Within rVV10, the (100) facet of cobalt monoboride (Pnma, No. 62) (5.1 Å thin film) (remark: doubtful: it includes the strain energy of another functional's geometry) is found to have a surface energy of 3.16 J/m2.
Within r2SCAN meta-GGA, the (100) facet of ordered W0.25Mo0.75 (C2/m, No. 12) (4.4 Å thin film) (remark: doubtful) is found to have a density of states within about 0.2 eV of the Fermi level of 0.862 states/eV per atom.
Within PBE+D3, an ultrathin sheet of Sn3S2Se4 (remark: doubtful) is found to have an electron affinity of 5.24 eV.
The neutral Cl vacancy (1-fold site) in Sn2KCl5 (Fmmm, No. 69) (32-atom simulation cell) was studied in r2SCAN meta-GGA, where its net spin moment of the cell equals 1 μB and its largest spin moment on one atom equals 0.135 μB.
Within DFT-LDA, the (100) surface of In5P2As2Sb (I-4m2) (8.6 Å film) is found to have a mean distance to the nearest neighbour of 2.569 Å, a distance between the film's outermost nuclei of 7.631 Å and a shortest distance between two atoms of 2.494 Å.
The neutral Mg vacancy in ordered Mg0.5Zn0.5O (P-4m2, No. 115) (64-atom simulation cell) was studied in r2SCAN meta-GGA, where its net spin moment of the cell equals 2 μB and its largest spin moment on one atom equals 0.310 μB.
A substitutional Zn impurity at the In site (site 2 of 4) in ordered InSe0.75S0.25 (P3m1, No. 156) (1 of 16 replaced) was studied in PBE+D3(BJ), where its calculated gap between filled and empty levels equals 0.000 eV.
Within optB88-vdW, the (001) facet of ditantalum carbide (Fd-3m, No. 227) (8.8 Å thin film) (remark: doubtful: it includes the strain energy of another functional's geometry) is found to have a surface energy of 2.59 J/m2.
Within HSE06@PBE, a substitutional P impurity at the O site (site 3 of 4) in monoclinic caesium hydrogen sulphate (1 of 16 replaced) is found to have a calculated widest gap near the Fermi level of 2.780 eV, a calculated gap between filled and empty levels of 1.740 eV, a net spin moment of the cell of 1 μB and a largest spin moment on one atom of 0.302 μB.
palladium was studied in DFT (PBE) (remark: doubtful), where its density of states within about 0.4 eV of the Fermi level equals 1.677 states/eV per atom.
A substitutional Zr impurity at the Ti site in gamma titanium monoaluminide (12.5% Zr doping) was studied in DFT (PBEsol), where its density of states within about 0.4 eV of the Fermi level equals 0.860 states/eV per atom.
In the lab, CdGa2Se4 (I-4) shows a volume of 25.28 Å³/atom (diffraction). Within PET-OMAD-S (machine-learned potential), defect chalcopyrite CdGa2Se4 (I-4) is found to have a volume of 25.3 Å³/atom.
As substituting for S (site 7 of 7) in W4S7Se (P3m1) (1 in 21) was studied in r2SCAN+D3(BJ), where its substitution energy equals 2.17 eV.
Within DFT (PBEsol), the (11-20) facet of Hf2AgN3 (R-3m, No. 166) (9.8 Å thin film) is found to have an ionization potential of 4.39 eV.
A substitutional Sb impurity at the Se site (site 1 of 2) in ordered AlTe0.25Se0.5S0.25 (P3m1, No. 156) (1 of 8 replaced) was studied in PBE+D3(BJ) (remark: doubtful: the moment doesn't fit the electron count, so bands are partly filled on this k-mesh), where its net spin moment of the cell equals 0.558 μB and its largest spin moment on one atom equals 0.064 μB.
Within PBE0, V4Bi4O15Cl (P1, No. 1) is found to have a calculated gap between filled and empty levels of 3.305 eV and a largest spin moment on one atom of 0.708 μB.
Within r2SCAN meta-GGA, the (110) facet of chalcopyrite lithium gallium diselenide (10.4 Å thin film) is found to have an electron affinity of 3.45 eV.
Sb substituting for Ge (4-fold site) in SnGe4SiN8 (C2/m) (1 in 8) was studied in WC (remark: doubtful: it includes the strain energy of another functional's geometry), where its substitution energy equals 2.26 eV.
Within DFT (PBEsol), a neutral O vacancy (site 1 of 2) in Mg2GeSiO6 (R3) (40-atom cell, from the pure elements) is found to have a formation energy of 5.16 eV.
Within HSE06@PBE, the (100) facet of tetragonal hafnium(IV) oxide (3.6 Å thin film) is found to have an ionization potential of 7.25 eV.
A substitutional In impurity at the Al site in AlAu4 (R-3m, No. 166) (1 of 7 replaced) was studied in r2SCAN meta-GGA, where its substitution energy equals 0.91 eV.
A sheet of HfSn2S5Se (Cm) (2 layers) was studied in GLLB-SC, where its calculated band gap equals 1.56 eV.
In the lab, TiO2 (P42/mnm) shows an ionisation energy of 7.57 eV (single crystal, (001) face, UPS work function plus XPS valence-band edge). Within DFT (PBE), the (001) facet of titanium(IV) oxide (Pnma, No. 62) (4.5 Å thin film) is found to have an ionization potential of 6.34 eV.
The neutral Zr vacancy in cubic barium zirconium oxide (40-atom simulation cell) was studied in r2SCAN+rVV10 (remark: doubtful: the moment doesn't fit the electron count, so bands are partly filled on this k-mesh), where its net spin moment of the cell equals 3.328 μB and its largest spin moment on one atom equals 0.442 μB.